{"formula": "ZrRuAl", "sg": "P-62m", "xc": "HSE12", "density of states N(E) averaged over approximately EF ± 0.2 eV [states/eV per atom]": 0.521}
{"formula": "LiPdH", "sg": "P4/mmm", "xc": "optB88-vdW", "density of states N(E) averaged over approximately EF ± 0.2 eV [states/eV per atom]": 0.142, "Drude plasma energy ħω_p averaged over directions [eV]": 5.741, "unscreened plasma energy in the basal plane [eV]": 5.950, "intraband plasma energy for polarisation parallel to the c axis [eV]": 5.298, "ρ0λ averaged over transport directions [10⁻¹⁶ Ω m²]": 14.84, "ρλ figure of merit for basal-plane transport [10⁻¹⁶ Ω m²]": 14.91}
{"formula": "Ta2Al3Pb", "sg": "Fmmm", "xc": "OFR2", "density of states N(E) averaged over approximately EF ± 0.2 eV [states/eV per atom]": 0.343}
{"formula": "Ti4AuAsO2", "sg": "P-6m2", "xc": "r2SCAN meta-GGA", "density of states N(E) averaged over approximately EF ± 0.2 eV [states/eV per atom]": 0.443}
{"formula": "AlZr4InC2", "sg": "P-6m2", "xc": "OFR2", "density of states N(E) averaged over approximately EF ± 0.2 eV [states/eV per atom]": 0.310}
{"formula": "zirconium dialuminide (ZrAl2)", "sg": "P6/mmm", "case": "under uniaxial strain of -1.5% in the [1-100] direction", "xc": "WC", "density of states N(E) averaged over approximately EF ± 0.2 eV [states/eV per atom]": 0.387, "mean Fermi speed [10⁵ m/s]": 6.301}
{"formula": "Y2Sc2Si2N", "sg": "I4/mmm", "case": "on the lattice of Y2Sc2Ge2N", "xc": "BEEF-vdW", "density of states N(E) averaged over approximately EF ± 0.2 eV [states/eV per atom]": 0.846}
{"formula": "NbS2", "sg": "R-3m", "case": "at 1.5 GPa", "xc": "GFN1-xTB (tight binding)", "density of states N(E) averaged over approximately EF ± 0.2 eV [states/eV per atom]": 1.047, "mean Fermi speed [10⁵ m/s]": 2.091}
{"formula": "Ir2Si3", "sg": "P63/mmc", "xc": "DFT (PBEsol)", "density of states N(E) averaged over approximately EF ± 0.2 eV [states/eV per atom]": 0.304, "shear modulus (VRH average) [GPa]": 61.34, "E_Hill [GPa]": 167.7, "C11 [GPa]": 258.3, "C12 [GPa]": 211.2, "C13 [GPa]": 126.6}
{"formula": "Pt5Zn3", "sg": "R-3m", "xc": "r2SCAN meta-GGA", "density of states N(E) averaged over approximately EF ± 0.2 eV [states/eV per atom]": 0.416}
{"formula": "PtLi3", "sg": "Pmmm", "xc": "DFT (PBEsol)", "density of states N(E) averaged over approximately EF ± 0.2 eV [states/eV per atom]": 0.322, "mean Fermi speed [10⁵ m/s]": 6.564, "Drude plasma energy ħω_p averaged over directions [eV]": 5.321, "ρ0λ averaged over transport directions [10⁻¹⁶ Ω m²]": 12.67}
{"formula": "YAu3Ge", "sg": "P4mm", "xc": "HSE06 hybrid DFT", "density of states N(E) averaged over approximately EF ± 0.2 eV [states/eV per atom]": 0.343}
{"formula": "TaPt8", "sg": "I4/mmm", "case": "under uniaxial strain of +1.6% in the [100] direction", "xc": "DFT (PBEsol)", "density of states N(E) averaged over approximately EF ± 0.2 eV [states/eV per atom]": 0.850, "E(ε) − E(0) [meV atom⁻¹]": 2.784, "σ (uniaxial, tension positive) [GPa]": 3.590}
{"formula": "Sc3Ru2Ni", "sg": "Cmmm", "xc": "rev-vdW-DF2", "density of states N(E) averaged over approximately EF ± 0.2 eV [states/eV per atom]": 0.467}
{"formula": "CoNiGeSi", "sg": "Pmc21", "xc": "DFT (PBEsol)", "density of states N(E) averaged over approximately EF ± 0.2 eV [states/eV per atom]": 0.367, "shear modulus (VRH average) [GPa]": 77.61, "E_Hill [GPa]": 203.9, "Hill-averaged Poisson ratio": 0.314, "polycrystalline P-wave velocity [km/s]": 6.215, "transverse acoustic velocity vT in polycrystalline form [km/s]": 3.239}
{"formula": "MoRh2Zn", "sg": "I4/mmm", "xc": "DFT (PBEsol)", "density of states N(E) averaged over approximately EF ± 0.2 eV [states/eV per atom]": 0.684, "mean Fermi speed [10⁵ m/s]": 3.263, "shear modulus (VRH average) [GPa]": 85.43, "E_Hill [GPa]": 230.3, "C11 [GPa]": 303.7, "C12 [GPa]": 231.1}
{"formula": "HfRuTiSi2", "sg": "I-4m2", "case": "on the lattice of HfRuNiSi2", "xc": "DFT-LDA", "density of states N(E) averaged over approximately EF ± 0.2 eV [states/eV per atom]": 0.510}
{"formula": "PdAuZn", "sg": "Cm", "case": "-2.25% biaxial strain in the (001) plane, other dimensions held", "xc": "r2SCAN meta-GGA", "density of states N(E) averaged over approximately EF ± 0.2 eV [states/eV per atom]": 0.208, "E(ε) − E(0) [meV atom⁻¹]": 18.05, "mean in-plane normal stress in the tension-positive convention [GPa]": -8.957}
{"formula": "W2Nb", "sg": "Cmcm", "case": "-1.2% (100) biaxial strain", "xc": "HISS+SOC", "density of states N(E) averaged over approximately EF ± 0.2 eV [states/eV per atom]": 0.330, "E(ε) − E(0) [meV atom⁻¹]": 7.317, "mean in-plane normal stress in the tension-positive convention [GPa]": -6.218}
{"formula": "ZrWTi2Si4", "sg": "Pm", "xc": "AM05", "density of states N(E) averaged over approximately EF ± 0.2 eV [states/eV per atom]": 0.569}
{"formula": "NbPdGe", "sg": "P-6m2", "xc": "WC", "density of states N(E) averaged over approximately EF ± 0.2 eV [states/eV per atom]": 0.713}
{"formula": "Y2SnN", "sg": "R-3m", "xc": "r2SCAN meta-GGA", "density of states N(E) averaged over approximately EF ± 0.2 eV [states/eV per atom]": 0.266, "mean Fermi speed [10⁵ m/s]": 6.074, "Drude plasma energy ħω_p averaged over directions [eV]": 3.872, "unscreened plasma energy in the basal plane [eV]": 4.488, "ρ0λ averaged over transport directions [10⁻¹⁶ Ω m²]": 22.69, "ρλ figure of merit for basal-plane transport [10⁻¹⁶ Ω m²]": 17.37}
{"formula": "TaO", "sg": "Fm-3m", "case": "on the lattice of TaC", "xc": "HSE06 hybrid DFT", "density of states N(E) averaged over approximately EF ± 0.2 eV [states/eV per atom]": 0.509, "mean Fermi speed [10⁵ m/s]": 9.710}
{"formula": "ordered Ge0.5SiSn0.5C", "sg": "P3m1", "case": "+1.8% shear deformation between [1-100] and [11-20]", "xc": "r2SCAN meta-GGA", "density of states N(E) averaged over approximately EF ± 0.2 eV [states/eV per atom]": 0.121, "ρ0λ averaged over transport directions [10⁻¹⁶ Ω m²]": 44.99, "E(ε) − E(0) [meV atom⁻¹]": 1.309, "shearing stress (τ) [GPa]": 1.448}
{"formula": "MgLaPd2Ga", "sg": "I-4m2", "xc": "r2SCAN meta-GGA", "density of states N(E) averaged over approximately EF ± 0.2 eV [states/eV per atom]": 0.536, "Drude plasma energy ħω_p averaged over directions [eV]": 4.782, "unscreened plasma energy in the basal plane [eV]": 5.124, "intraband plasma energy for polarisation parallel to the c axis [eV]": 4.011, "ρ0λ averaged over transport directions [10⁻¹⁶ Ω m²]": 13.01, "ρλ figure of merit for basal-plane transport [10⁻¹⁶ Ω m²]": 11.20}
{"formula": "Hf3Zn2Ga", "sg": "P4/mmm", "xc": "r2SCAN meta-GGA", "density of states N(E) averaged over approximately EF ± 0.2 eV [states/eV per atom]": 0.538, "Drude plasma energy ħω_p averaged over directions [eV]": 3.515, "unscreened plasma energy in the basal plane [eV]": 4.008, "intraband plasma energy for polarisation parallel to the c axis [eV]": 2.223, "ρ0λ averaged over transport directions [10⁻¹⁶ Ω m²]": 18.40, "ρλ figure of merit for basal-plane transport [10⁻¹⁶ Ω m²]": 13.78}
{"formula": "CrB-type yttrium monosilicide", "sg": "Cmcm", "case": "-4.5% strain along [010], no Poisson relaxation", "xc": "r2SCAN meta-GGA", "density of states N(E) averaged over approximately EF ± 0.2 eV [states/eV per atom]": 0.472, "mean Fermi speed [10⁵ m/s]": 4.764, "E(ε) − E(0) [meV atom⁻¹]": 32.25, "σ (uniaxial, tension positive) [GPa]": -11.13}
{"formula": "BaCaIrAgN", "sg": "Imma", "case": "-0.5% (001) biaxial strain", "xc": "r2SCAN+SOC", "density of states N(E) averaged over approximately EF ± 0.2 eV [states/eV per atom]": 0.432}
{"formula": "CuMnAs", "sg": "P4/nmm", "case": "-1% (001) biaxial strain", "experiment": "CuMnAs (tetragonal Cu2Sb type, P4/nmm): ordered moment = 3.6 μB (film, for Mn, 300 K, neutron diffraction)", "xc": "DFT (PBEsol)", "remark": "not the ground state", "density of states N(E) averaged over approximately EF ± 0.2 eV [states/eV per atom]": 0.630, "spin polarization around the Fermi energy [%]": -9.33, "max. atomic spin moment ms [μB]": 2.671, "E(ε) − E(0) [meV atom⁻¹]": 1.282, "mean in-plane normal stress in the tension-positive convention [GPa]": -1.532}
{"formula": "BaMgInSn2", "sg": "I-4m2", "xc": "DFT (PBEsol)", "density of states N(E) averaged over approximately EF ± 0.2 eV [states/eV per atom]": 0.363, "shear modulus (VRH average) [GPa]": 14.05, "E_Hill [GPa]": 37.77, "C11 [GPa]": 63.15, "C12 [GPa]": 22.73, "C13 [GPa]": 32.98}
{"formula": "BaMgIn3", "sg": "I-4m2", "case": "-1% (001) biaxial strain", "xc": "HSE06 hybrid DFT", "density of states N(E) averaged over approximately EF ± 0.2 eV [states/eV per atom]": 0.258, "E(ε) − E(0) [meV atom⁻¹]": 1.447, "mean in-plane normal stress in the tension-positive convention [GPa]": -0.828}
{"formula": "CuSnPTe", "sg": "R3m", "case": "using the CuSnAsTe cell parameters", "xc": "MS-PBEl", "density of states N(E) averaged over approximately EF ± 0.2 eV [states/eV per atom]": 0.256, "mean Fermi speed [10⁵ m/s]": 3.986}